Computed values

Crystal, Symmetry, System, Functional, Remark, V/N [Å^3/atom], experimental value
Zr3In, #194, -, DFT-PBEsol, -, 21.5, Zr3In (Pm-3m): volume = 22.18 Å³/atom (diffraction)
Y2FeC, #71, (001) in-plane biaxial strain of -0.5%, SOGGA, -, 19.9, -
Pb2FeNbO6, #225, -, DFT-HSE06, not the ground state, 12.7, -
Pb3Zn4S5Se2, #160, -, DFT-r2SCAN, -, 25.8, -
Cs4AuI2Cl, P-1, -, PET-MAD-S 1.6 (machine-learned potential), -, 51.7, -
CsBe4As3, P4/mmm, -, PBEsol+D3, -, 18.0, -
hexagonal β-CuCNS, -, -, DFT-r2SCAN, -, 16.9, CuCNS (Pbca): volume = 16.53 Å³/atom (diffraction)
YRu2BP, Cmcm, -, AM05, -, 14.7, -